Computed values

Task: estimate the DFT (PBE) result for rhombohedral NbLiO₃ (R3c).
Answer: average volume per atom 10.9 Å^3/atom
Experimentally, NbLiO3 (R3c) has a volume of 10.61 Å³/atom (293 K, diffraction).

Task: estimate the DFT (PBE) result for orthorhombic GeSc₂SeTe₃ (Imm2).
Answer: average volume per atom 28.0 Å^3/atom

Q: What does SevenNet-0 (machine-learned potential) give for cubic Co₂W (Fd-3m)?
A: The average volume per atom is 12.2 Å^3/atom.

Q: What does DFT (PBEsol) give for Mn2PAs (Pmn21) (-1.5% biaxial strain in the (001) plane)?
A: The average volume per atom is 12.3 Å^3/atom.

Task: estimate the DFT (PBEsol) result for orthorhombic In₂Mg₂Ba₄Si₃Ge (Fmm2) (-0.5% uniaxial strain parallel to [001]).
Answer: average volume per atom 29.7 Å^3/atom

Task: estimate the DFT (PBEsol) result for zinc-blende SnS.
Answer: average volume per atom 32.9 Å^3/atom
Experimentally, SnS (Pnma) has a volume of 24.19 Å³/atom (diffraction).

Q: What does WC give for monoclinic Zr₃Si₃N₈ (Pm)?
A: The average volume per atom is 13.6 Å^3/atom.

Q: What does WC give for cubic PdLiMg₂ (Fm-3m)?
A: The average volume per atom is 16.7 Å^3/atom.

Task: estimate the DFT (PBEsol) result for monoclinic ScGaYN₃ (Cm).
Answer: average volume per atom 14.0 Å^3/atom

Q: What does DFT-LDA give for rhombohedral Mg₂AsF (R3m)?
A: The average volume per atom is 17.6 Å^3/atom.

Task: estimate the PET-OMat-S (machine-learned potential) result for rhombohedral GaInO₃ (R-3) (+0.5% uniaxial strain parallel to [1-100]).
Answer: average volume per atom 11.6 Å^3/atom
In experiments on unstrained GaInO3 (P63/mmc), the volume is 11.42 Å³/atom (diffraction).

Q: What does DFT (PBEsol) give for westerveldite (FeAs)?
A: The average volume per atom is 12.9 Å^3/atom.
Measurements on FeAs (Pnma) find a volume of 13.81 Å³/atom (diffraction).